Simulation summary

Task: estimate the hybrid DFT (HSE06) result for In3AgIrTi3 (P-6) (remark: doubtful: the average over energy may be far from the value at the Fermi level itself, and can even change the other way).
Answer: DOS near EF (about ±0.2 eV) 0.411 states/eV per atom

Task: estimate the DFT (PBEsol) result for In4GaAlP6 (P3m1) (remark: doubtful).
Answer: low-frequency dielectric constant 13

Task: estimate the DFT (r2SCAN) result for CaSeO4 (I4_1/amd).
Answer: crystallographic density Dx 3.690 g/cc, mean nearest-neighbour distance 1.768 angstrom, unit cell dimension a 7.219 angstrom, lattice parameter c 6.323 angstrom and average distance from the Ca site to its 8 nearest neighbors 2.442 angstrom
In experiments on CaSeO4 (tetragonal, I41/a), the density is 3.93 g/cm³.

Task: estimate the N12 result for SrAl2SiSn (P3m1).
Answer: ΔEf -0.1 eV per atom

Q: What does DFT (PBEsol) give for Au2Ti3Ta (Amm2)?
A: The average volume per atom is 17 Å3/atom.

Q: What does DFT (r2SCAN) give for TiW2SiC4 (P3m1) ((0001) in-plane biaxial strain of -1%)?
A: The (0001) out-of-plane strain is 0.911 %.

Q: What does SG4 give for Ti4WV3C4 (R3m)?
A: The average volume per atom is 12 Å3/atom.

Q: What does rVV10 give for Nb3Te2 (I4/mmm) (+2% biaxial strain parallel to (001), zero out-of-plane strain) (remark: doubtful)?
A: The E(ε) − E(0) is 14.63 meV atom⁻¹.

Q: What does DFT (r2SCAN) give for Cu4Zr6TiSc (I4mm)?
A: The softest optical mode frequency at q = 0 (negative if unstable) is 70.40 1/cm.

Task: estimate the DFT (PBEsol) result for MgTa2O6 (C2/m).
Answer: bulk modulus K 117 GPa
In experiments on MgTa2O6 (P42/mnm), the bulk modulus is 205.8 GPa (powder, high-pressure synchrotron X-ray diffraction).

Q: What does hybrid DFT (HSE06) give for PtNbTi2 (Fm-3m)?
A: The calculated Eg is 0.0 eV.

Task: estimate the DFT (PBEsol) result for AlKSe2 (I-42d).
Answer: low-frequency dielectric constant 10

Task: estimate the MACE-MPA-0 (machine-learned potential) result for Mg2Ge4Te2SSe3 (Cm).
Answer: ΔEf -0.5 eV per atom

Task: estimate the DFT (PBEsol) result for BaSrCaMoO6 (F-43m) (remark: without LO-TO splitting).
Answer: highest optical phonon frequency at Γ 825 1/cm

Q: What does PET-MAD-S 1.6 (machine-learned potential) give for BiLa3Sc4O12 (P1) ((001) in-plane biaxial strain of +2%)?
A: The average volume per atom is 14 Å3/atom.

Task: estimate the DFT (LDA) result for CuRhIr2 (P4mm).
Answer: DOS near EF (about ±0.2 eV) 0.739 states/eV per atom and mean Fermi speed 4.762 10⁵ m/s